Q: What does DFT-PBEsol give for 2H-ScCuO2 (P63/mmc) (+1% uniaxial strain along [0001])?
A: The minimum optical phonon frequency ω_min at the Γ point (imaginary modes negative) is 55.01 cm-1, the mean clamped-ion dielectric constant is 6.108, the isotropically averaged refractive index n(λ → ∞) is 2.471 and the refractive index difference n_e − n_o is -0.157.

Q: What does PET-OMAD-S (machine-learned potential) give for CaCu2Zn3 (P6/mmm)?
A: The minimum optical phonon frequency ω_min at the Γ point (imaginary modes negative) is 96.58 cm-1.

Task: estimate the DFT-r2SCAN result for AcLaTl₂Se₂S₂ (P2/m) ([010], [100] shear strain component = +0.75%).
Answer: minimum optical phonon frequency ω_min at the Γ point (imaginary modes negative) 18.49 cm-1, mean clamped-ion dielectric constant 6.370 and isotropically averaged refractive index n(λ → ∞) 2.524

Task: estimate the evGW@r²SCAN result for MgCd₂S₂Te (P3m1) (at 3 GPa).
Answer: theoretical minimum direct band gap 1.404 eV

Task: estimate the DFT-r2SCAN result for MgLu2SnO6 (R-3).
Answer: enthalpy of formation -3.00 eV per atom

Q: What does r²SCAN+rVV10 give for SnSc₄Se₇ (P3̄m1)?
A: The average volume per atom is 24.7 Å³/atom.

Q: What does DFT-HSE06 give for ordered InAs₀.₂₅P₀.₂₅Sb₀.₅ (I4̄)?
A: The theoretical minimum direct band gap is 0.487 eV.

Q: What does DFT-PBEsol give for TiMoPtCu (Pmmm)?
A: The Poisson's ratio (Voigt–Reuss–Hill average) is 0.330, the longitudinal sound velocity v_l (polycrystalline) is 5.296 km s⁻¹, the transverse sound velocity v_t of the polycrystalline aggregate is 2.666 km s⁻¹ and the Θ_D (elastic) is 368.3 K.

Q: What does PET-OMat-S (machine-learned potential) give for Zn₃SnSe₄ (I4̄2m) (remark: without LO-TO splitting)?
A: The ω_max(Γ) is 199 cm-1.

Task: estimate the DFT-r2SCAN result for hcp Ag (P63/mmc).
Answer: ρ_calc 10.33 g/cm³, nearest-neighbor distance averaged over all atoms 2.901 angstrom, lattice constant a 2.909 angstrom, unit-cell parameter c 4.732 angstrom and mean distance between the silver site and the 12 closest atoms 2.905 angstrom
Experiment gives it a = 2.93, c = 4.79 Å (diffraction). Experiment gives Ag (Fm-3m) a density of 10.5 g/cm³ (pure).

Q: What does DFT-PBEsol give for Cs₂CoS₂F (P3̄m1) (+0.75% uniaxial strain parallel to [0001])?
A: The theoretical minimum direct band gap is 0.947 eV.

Task: estimate the SevenNet-0 (machine-learned potential) result for ordered W₀.₄Mo₀.₆ (I4/mmm).
Answer: enthalpy of formation -0.02 eV per atom

Q: What does GW (G0W0 from HSE06) give for GaNbO₄ (I4̄) (+2% uniaxial strain parallel to [110])?
A: The theoretical bandgap is 7.55 eV.

Task: estimate the DFT-PBEsol result for Ta4ZrNbW2Co4 (Amm2) (+1.5% biaxial strain in the (001) plane).
Answer: average volume per atom 15.2 Å³/atom

Q: What does DFT-HSE06 give for Ba2P (I4/mmm) (on the lattice of Ba2As)?
A: The theoretical bandgap is 0.00 eV.

Task: estimate the DFT-PBEsol result for CaCl₄ (P1̄) (remark: without LO-TO splitting).
Answer: ω_max(Γ) 367 cm-1

Q: What does DFT-r2SCAN give for NiAuSn (I4/mmm) (+1.5% strain along the [100] axis, no transverse cell relaxation) (remark: without LO-TO splitting)?
A: The ω_max(Γ) is 193 cm-1.

Task: estimate the r²SCAN+SOC result for Ta2AsP (Pmc21).
Answer: enthalpy of formation -0.72 eV per atom

Task: estimate the rVV10 result for InSnCrF₆ (P3).
Answer: lattice constant a 5.803 angstrom, ρ_calc 4.597 g/cm³ and nearest-neighbor distance averaged over all atoms 2.047 angstrom

Q: What does DFT-PBEsol give for TaV₃CN₃ (P4mm) (with the lattice vectors of TaNb₃CN₃)?
A: The magnetic moment per atom is 0.15 μ_B/atom.

Task: estimate the DFT-r2SCAN result for ordered CaMg₂Te₀.₅S₂.₅ (C2/m).
Answer: average volume per atom 20.8 Å³/atom

Task: estimate the DFT-PBEsol result for CaRh₂C₂ (Fddd).
Answer: electron-phonon resistivity at 300 K 92.8 micro-ohm cm

Task: estimate the rVV10 result for Co₄S₃OCl₄ (P3m1).
Answer: single-crystal elastic constant C33 36.32 GPa, single-crystal elastic constant C44 6.53 GPa and Poisson's ratio (Voigt–Reuss–Hill average) 0.286

Task: estimate the DFT-r2SCAN result for calcio-olivine (Ca₂SiO₄).
Answer: lattice constant a 11.21 angstrom, unit cell dimension b 6.747 angstrom, unit-cell parameter c 5.076 angstrom, ρ_calc 2.981 g/cm³ and nearest-neighbor distance averaged over all atoms 1.827 angstrom
Experiment gives it a = 11.211, b = 6.753, c = 5.074 Å (diffraction, on the paper's own axes) and a density of 2.97 g/cm³ (γ (shannonite)).

Q: What does HSE03 give for NiAgCu₃ (R3m)?
A: The magnetic moment per atom is 0.20 μ_B/atom.

Q: What does DFT-r2SCAN give for hexagonal La₂O₃ (+0.75% uniaxial strain parallel to [11̄00])?
A: The average lateral strain is -0.315 %.

Q: What does DFT-r2SCAN give for ordered SrSe₀.₆S₀.₂Te₀.₂ (Cm)?
A: The reciprocal of the direction-averaged inverse hole effective mass is 0.481 m0, the highest Gamma-point phonon wavenumber of the calculated cell is 204.3 cm-1 and the enthalpy of mixing ΔH_mix from the I4/m end members Sr₅Se₄Te and Sr₅S₄Te is 3.113 meV atom⁻¹.

Task: estimate the AM05 result for Li₂MgCdBiSb (Pmm2) ([001], [100] shear strain component = +5.4%).
Answer: theoretical bandgap 0.23 eV

Task: estimate the DFT-HSE06 result for Li₂BaTiO₄ (I4̄2m) (+0.75% uniaxial strain parallel to [001]).
Answer: theoretical minimum direct band gap 6.227 eV

Task: estimate the DFT-HSE06 result for Na₂TiO₃ (Imm2).
Answer: theoretical minimum direct band gap 5.233 eV

Task: estimate the PET-OMat-S (machine-learned potential) result for Cd4S3Te (P-4m2).
Answer: single-crystal elastic constant C44 20.28 GPa, Poisson's ratio (Voigt–Reuss–Hill average) 0.351, longitudinal sound velocity v_l (polycrystalline) 3.742 km s⁻¹, transverse sound velocity v_t of the polycrystalline aggregate 1.791 km s⁻¹ and Θ_D (elastic) 196.3 K

Q: What does DFT-HSE06 give for SrAgAuGe2 (I-4m2)?
A: The theoretical bandgap is 0.00 eV.